| Crystal | Space group | Case | Theory | Remark | Calculated band gap E_g [eV] | measured |
|---|---|---|---|---|---|---|
| tetragonal Ga₂NaRbSi₂ | #99 | on the lattice of RbNaAl2Si2 | HSE06 | - | 0.00 | - |
| HgMn3Se3Te | P3m1 | - | HSE06 | not the ground state | 0.96 | - |
| rhombohedral N₂SiZn | #160 | - | ωB97X | - | 7.30 | - |
| monoclinic CsI₄In₂Tl | #10 | - | SCAN0 | - | 3.48 | - |
| rhombohedral ClF₂Rb | #166 | - | r2SCAN | - | 3.92 | - |
| orthorhombic Cl₃F | #36 | at 8 GPa | DSH | - | 4.80 | - |
| trigonal GeSi₂ | #156 | +2.4% uniaxial strain along [0001], other dimensions held | MS1 | - | 1.03 | - |
| rhombohedral Cd₅S₂Se₂Te | #160 | - | HSE06 | - | 0.76 | - |
| monoclinic CdMgSSe₂TeZn₂ | #6 | - | evGW0@r2SCAN | - | 2.21 | - |
| In3AlAs2Sb2 | Pmm2 | - | LDA | - | 0.00 | - |
| monoclinic S₅SrZn₄ | #12 | - | HSE12s | - | 2.21 | - |
| orthorhombic Hg₂SeTe₂Zn | #44 | - | SG4 | - | 0.00 | - |
| chalcopyrite ZnSiP2 | I-42d | -0.8% uniaxial strain along [100] | LDA | - | 1.22 | ZnSiP2 (chalcopyrite, I-42d): band gap = 2.1 eV (earlier experiments on single crystals) |
| In2HgTe2 | P21/m | - | HSE06 | - | 0.00 | - |
| hexagonal B₂Co₃Sc | #191 | - | GAM | - | 0.00 | - |
| Pd2AgZn | Fm-3m | at 4 GPa | HISS | - | 0.00 | - |